Task: estimate the WC result for Li$_4$Cl$_3$Br [Pm$\bar{3}$m, No. 221].
Answer: calculated smallest direct gap 5.894 eV

Q: What does PBEsol+D3 give for Mg$_2$CdZn$_3$Te$_6$ [P3m1, No. 156]?
A: The calculated smallest direct gap is 1.060 eV.

Task: estimate the M06-SX result for chalcopyrite zinc tin nitride ((001)-plane biaxial strain: -1%).
Answer: calculated smallest direct gap 1.605 eV, energy relative to the unstrained cell 1.882 meV/atom and mean in-plane stress, positive in tension -1.735 GPa

Q: What does DD-r2SCANH+SOC give for CaSbO$_2$Cl [P2$_1$/m, No. 11] ((001)-plane biaxial strain: +1%)?
A: The calculated smallest direct gap is 6.019 eV.

Task: estimate the HSE12s result for rhombohedral perovskite potassium niobate.
Answer: calculated smallest direct gap 4.870 eV

Q: What does WC give for LiO (lithium peroxide) [P$\bar{6}$m2, No. 187] (under an applied pressure of 12 GPa)?
A: The calculated smallest direct gap is 2.413 eV.
Measurements on LiO (P63/mmc) at ambient pressure find an optical gap of 3.0 eV (powder, 295 K, UV/Vis diffuse reflectance).

Task: estimate the TPSSh result for PbHfO$_3$ (lead hafnate) [P2$_1$/m, No. 11].
Answer: calculated smallest direct gap 3.592 eV
Experimentally, PbHfO3 (perovskite, Pbam) has a band gap of 3.4 eV (optical measurement).

Task: estimate the evGW0@r2SCAN result for KLiO [Cmce, No. 64] (sheared by +1.5% between the [100] and [010] axes).
Answer: calculated smallest direct gap 5.073 eV

Q: What does DFT-HSE06 give for MgHg4STe4 [I-4m2] (at 4.5 GPa)?
A: The calculated smallest direct gap is 0.725 eV.

Q: What does DFT-HSE06 give for AgCuCo$_2$O$_4$ [P$\bar{6}$m2, No. 187] (keeping the AgCuFe$_2$O$_4$ lattice)?
A: The calculated smallest direct gap is 2.971 eV.

Q: What does DFT-HSE06 give for Ta$_2$O$_5$ (tantalum pentoxide) [Cmmm, No. 65] (+2.4% biaxial strain in (010), no Poisson relaxation)?
A: The calculated smallest direct gap is 3.908 eV.
Measurements on unstrained Ta2O5 (Amm2) find a band gap of 4.0 eV (powder, diffuse reflectance).

Task: estimate the DFT-HSE06 result for Bi$_2$OSe$_2$ [Cmc2$_1$, No. 36] (keeping the Bi$_2$OS$_2$ lattice).
Answer: calculated smallest direct gap 1.549 eV

Q: What does DFT-HSE06 give for Ba2HfSe4 [I4/mmm]?
A: The calculated smallest direct gap is 1.365 eV.

Q: What does DFT-r2SCAN give for Ga$_7$NAs$_6$ [I$\bar{4}$m2, No. 119]?
A: The calculated smallest direct gap is 0.537 eV.

Q: What does DFT-HSE06 give for GaAl$_2$PAs$_2$ [P3m1, No. 156]?
A: The calculated smallest direct gap is 2.307 eV.

Q: What does DFT-HSE06 give for CdN$_6$ [C2, No. 5] (under an applied pressure of 15 GPa)?
A: The calculated smallest direct gap is 2.446 eV.